Calculated properties

crystal  theory  refractive index at long wavelengths  electronic permittivity  refractive index at 589 nm  Abbe number  onset of direct absorption at 1 per μm [eV]  theoretical onset above band gap [eV]  expt.
perovskite potassium nickel trifluoride  r²SCAN+U shifted to the HSE06 gap  1.52  2.30  1.53  68  6.76  0.55  refractive index 1.477 (at 589 nm), electronic permittivity 2.14 (infrared reflectivity fit)